Q: What does PBE+D3(BJ) give for a neutral S vacancy (site 1 of 3) in WMo2S3Se3 (space group Cm) (27-atom cell)?
A: The avg. 1NN radial relaxation around the defect (+ outward, − inward) is -0.009 Å and the maximum host-atom displacement is 0.066 Å.

Q: What does HSE06 give for the (11-20) face of trigonal lithium tin nitride (Li2SnN2) (space group P-3m1, #164) (9.8 Å film)?
A: The EA is 3.22 eV.

Q: What does r2SCAN give for the (110) face of monoclinic lutetium pyrosilicate (Lu2Si2O7) (space group C2/m, #12) (5.3 Å film) (remark: doubtful: it includes the strain energy of another functional's geometry)?
A: The surface energy σ is 1.31 J/m2.

Q: What does PBEsol give for a substitutional Cl impurity at the I site in rhombohedral potassium sodium iodide (KNaI2) (space group R-3m, #166) (1 in 14)?
A: The ΔE_sub is -0.59 eV.

Q: What does HSE06@PBE give for a sheet of PbSnO2 (space group P4mm) (1 layer) (remark: doubtful)?
A: The EA is 1.57 eV.

Q: What does r2SCAN give for a substitutional B impurity at the Al site in γ-titanium aluminide (6.25% B)?
A: The a is 2.803 Å, the c lattice constant is 4.001 Å, the ⟨d⟩ from the doped site to its 12 NNs is 2.729 Å and the per-atom volume change ΔV/V0 is -2.203 %.

Task: estimate the SevenNet-0 (machine-learned potential) result for rock-salt lithium chloride (space group Fm-3m, #225).
Answer: volume per atom 16.9 Å3/atom
In the lab, it shows a volume of 17.00 Å³/atom (diffraction).

Q: What does PBE give for the fluorite-type nickel disilicide(110) surface (11.5 Å film)?
A: The surface energy σ is 1.08 J/m2.

Task: estimate the HSE06 result for a neutral O interstitial in Al3PAsSb (space group Cm) (36-atom cell).
Answer: computed widest DOS gap near the Fermi level EF 1.659 eV and computed electronic gap between occupied and empty levels 1.659 eV

Q: What does WC give for the D022-TiGa3(100) surface (7.5 Å film)?
A: The electronic density of states near the Fermi level (within about 0.2 eV) is 0.728 states/eV per atom.

Task: estimate the PBE+D3(BJ) result for a nanosheet of 1T-titanium diselenide (space group P-3m1, #164) (2 layers).
Answer: electronic density of states near the Fermi level (within about 0.2 eV) 0.282 states/eV per atom

Task: estimate the LDA result for the (010) face of orthorhombic CoFe intermetallic (space group Cmmm, #65) (4.0 Å film).
Answer: net magnetic moment μ 2.21 Bohr magnetons per atom

Task: estimate the LDA result for the (001) face of cubic rubidium fluoride (RbF) (space group Fm-3m, #225) (5.5 Å film).
Answer: surface energy σ 0.23 J/m2

Task: estimate the PBEsol result for the thortveitite-type zinc pyrovanadate(110) surface (5.0 Å film).
Answer: EA 5.23 eV

Task: estimate the PBE result for the (11-20) face of rhombohedral titanium nickel silicide (TiNiSi4) (space group R-3m, #166) (3.6 Å film) (remark: doubtful: it includes the strain energy of another functional's geometry).
Answer: surface energy σ 1.41 J/m2

Task: estimate the LAK result for the trigonal Cd2SSe(11-20) surface (space group P3m1, #156) (4.2 Å film).
Answer: computed minimum direct energy gap 2.694 eV

Task: estimate the r2SCAN+rVV10 result for Te substituting for Sb in In3PAsSb (space group Imm2) (1 in 5).
Answer: computed electronic gap between occupied and empty levels 0.000 eV

Q: What does SevenNet-l3i5 (machine-learned potential) give for a substitutional N impurity at the O site in t-hafnia (1 in 16)?
A: The ΔE_sub is 5.22 eV.

Q: What does rev-vdW-DF2 give for monoclinic tungsten molybdenum oxide (WMo3O12) (space group Cm, #8)?
A: The volume per atom is 12.7 Å3/atom.

Task: estimate the r2SCAN+rVV10 result for a nanosheet of Sn2Ge2H (with F for the outermost H).
Answer: EA 7.43 eV

Q: What does PBEsol give for the neutral H interstitial in tetragonal Al2AsSb (space group P-4m2, #115) (32-atom cell) (remark: doubtful: the moment doesn't fit the electron count, so bands are partly filled on this k-mesh)?
A: The net spin magnetization integrated over the cell is 0.851 μ_B and the max. atomic spin moment ms is 0.132 μ_B.

Task: estimate the optB86b-vdW result for monoclinic SbVSe4 (space group P2/m, #10) (remark: doubtful: it includes the strain energy of another functional's geometry).
Answer: formation enthalpy -0.41 eV atom⁻¹

Task: estimate the PBE result for Zr3GeSi2N8 (space group Pm).
Answer: volume per atom 14.0 Å3/atom

Q: What does PBE give for a nanosheet of monoclinic InGa2Se2S (space group Cm, #8) (2 layers) (remark: doubtful)?
A: The E_vac − E_VBM is 5.40 eV.